Simulation summary

| Crystal | Space group | Case | Functional | Remark | Result | experimental value |
|---|---|---|---|---|---|---|
| chalcopyrite ZnGeP2 | - | - | DFT-PBEsol | - | electron effective mass 0.36 m0 | - |
| ZrTi2NbN4 | Cmmm | - | PET-MAD-S 1.6 (machine-learned potential) | without LO-TO splitting | highest Γ-point phonon frequency 590 cm^-1 | - |
| GeSiO4 | Cmmm, #65 | +2.4% biaxial strain in the (001) plane, other dimensions held | DFT-PBEsol | - | calculated electronic band gap 2.53 eV | - |
| iridium cadmium aluminum arsenide Ir3Cd3AlAs | Pmm2, #25 | - | DFT-PBE | - | calculated electronic band gap 0.00 eV | - |
| Pt4SiGe | P-6m2 | on the lattice of Ni4SiGe | DFT-PBEsol | - | nearest-neighbor distance averaged over all atoms 2.333 Å; average Pt-site bond length (first coordination sphere) 2.531 Å | - |
| 3R-MoS2 | R3m | +1.5% shear strain between [0001] and [11-20] | DFT (LDA) | - | lowest zone-center optical phonon frequency (negative if imaginary) 291.5 cm^-1 | - |
| CrTaCN | R3m, #160 | - | AM05 | - | V/N 9.8 A^3/atom | - |
| hafnium indium nitride Hf5InN6 | C2/m, #12 | - | DFT (LDA) | doubtful: it includes the strain energy of another functional's geometry | E_form -1.92 eV/atom | - |
| LaCuOS | P4/nmm | +0.5% biaxial strain in the (110) plane | DFT-PBE | - | static dielectric constant ε_0 25.4 | - |
| Au-Cu-Sn compound Au2CuSn3 | P-3m1, #164 | - | PET-OMat-S (machine-learned potential) | - | V/N 22.4 A^3/atom | - |
| gallium aluminum nitride Ga2AlN3 | Cc, #9 | -3% biaxial strain in the (001) plane, other dimensions held | DFT-PBE | - | electron effective mass 0.23 m0 | - |
| Ge5Si3 | P3m1, #156 | +3.6% uniaxial strain along [1-100], other dimensions held | DFT-PBEsol | - | lowest zone-center optical phonon frequency (negative if imaginary) 50.36 cm^-1 | - |
| BiTaSe4 | Cmmm | - | DFT-PBE | - | V/N 28.8 A^3/atom | - |
| MgCu2-type Zn2Zr | - | - | DFT-PBE | - | DOS(E_F) 1.600 states/eV per atom; isotropic shear modulus μ (Hill approximation) 53.95 GPa; E_Hill 138.1 GPa; elastic constant C11 175.1 GPa; elastic constant C12 69.29 GPa; elastic constant C44 54.66 GPa | - |
| GaBSb2 | P-6m2 | - | DFT-HSE06 | - | calculated electronic band gap 0.00 eV | - |
| InSbSeTe2 | - | nanosheet, -1% biaxial strain in its plane | DFT-PBE | - | strain energy 1.900 meV atom⁻¹; average in-plane stress (tensile positive) -0.813 N/m | - |
| GeSi6C7 | R3m, #160 | - | GFN1-xTB (tight binding) | - | hole conductivity effective mass (directional harmonic mean) 1.032 m0 | - |
| L12 GaFe3 | - | - | PET-OMat-S (machine-learned potential) | - | lowest zone-center optical phonon frequency (negative if imaginary) 181.1 cm^-1 | - |
| Sn3CO8 | Cmmm | - | DFT-PBEsol | - | V/N 10.6 A^3/atom | - |
| rock-salt ZnO | - | -1.6% biaxial strain in the (001) plane | PBE+D3(BJ) | - | strain energy 3.772 meV atom⁻¹; average in-plane normal stress (+ tensile, − compressive) -3.937 GPa | - |
| silver indium iodide AgInI2 | I4/mcm, #140 | - | DFT-r2SCAN | - | calculated minimum direct band gap 1.054 eV | - |
| Ca-Au compound Ca3Au8 | Im-3m, #229 | at 3 GPa | DFT-r2SCAN | - | a 9.816 Å; crystallographic density D_x 11.91 g cm⁻³; nearest-neighbor distance averaged over all atoms 2.830 Å; minimum distance from Ca to its nearest neighbors 3.073 Å; longest Ca bond length in the first coordination shell 3.490 Å; relative volume change -4.133 % | - |
| magnesium zinc oxide Mg3ZnO4 | P-43m, #215 | -1.5% biaxial strain in the (001) plane | DFT-PBE | - | lowest zone-center optical phonon frequency (negative if imaginary) 175.1 cm^-1; relative permittivity ε_r (electronic contribution, averaged over directions) 3.348; n_∞ (orientational average) 1.830; birefringence Δn (n_e − n_o) -0.003 | - |
| lithium scandium niobium sulfide LiScNbS4 | P2/m, #10 | - | SevenNet-l3i5 (machine-learned potential) | - | isotropic shear modulus μ (Hill approximation) 22.08 GPa; E_Hill 56.26 GPa; Poisson's ratio from the Hill-averaged bulk and shear moduli 0.274; longitudinal wave speed c_L in a polycrystal 4.626 km/s; speed of sound (shear waves, polycrystal) 2.581 km/s; Θ_D (elastic) 317.6 K | - |
| barium strontium zirconium oxide BaSrZr2O6 | P4/mmm, #123 | - | BLYP | - | electron effective mass 0.54 m0 | - |
| Mn4SeTe3 | P4mm, #99 | on the lattice of Fe4SeTe3 | vdW-DF-cx | - | magnetic moment 0.75 μ_B/atom | - |
| KScTi2O6 | Pmm2 | - | PBEsol+U | - | electron effective mass 1.49 m0 | - |
| silver copper gallium selenide AgCuGa2Se4 | I-4, #82 | -2.25% uniaxial strain along [110] | DFT-PBEsol | - | V/N 22.7 A^3/atom | - |
| Sn5S2Se3 | C2/m | - | DFT-r2SCAN | - | E_form -0.40 eV/atom | - |
| eta-carbide Fe6W6C | - | - | DFT-PBE | - | a 10.90 Å | a = 10.934 Å |
| Li6CS | P-6m2, #187 | +3% biaxial strain in the (0001) plane | DFT-PBEsol | - | crystallographic density D_x 1.374 g cm⁻³; minimum distance from C to its nearest neighbors 2.061 Å; ε_zz (z normal to the (0001) plane) -0.279 % | - |
| wurtzite ZnSe | - | - | HSE06+D3(BJ) | - | calculated minimum direct band gap 2.554 eV | band gap 2.8 eV (wurtzite) |